First-principles data

Crystal & Symmetry & Case & Theory & Average volume per atom [Å^3/atom] & experiment \\
\hline
HfWZr$_{2}$C$_{4}$ & Pmmm & - & PET-OMat-S (machine-learned potential) & 12 & - \\
RbCaSbCl$_{6}$ & P312 & - & AM05 & 35 & - \\
Ti3InN & Pm-3m & +4.5% uniaxial strain along [001] & PBEsol & 14 & - \\
ZrPd$_{6}$In & P4/mmm & - & r²SCAN & 16 & - \\
V$_{4}$NiZn & P4/mmm & - & PBEsol & 13 & - \\
cubic perovskite BaNbO$_{3}$ & - & - & WC & 14 & volume 13.18 Å³/atom (diffraction) \\
CH$_{2}$N$_{4}$ & P1 & - & HSE06+D3(BJ) & 11 & - \\
CdTiSeO$_{6}$ & P312 & - & HSE06 & 12 & - \\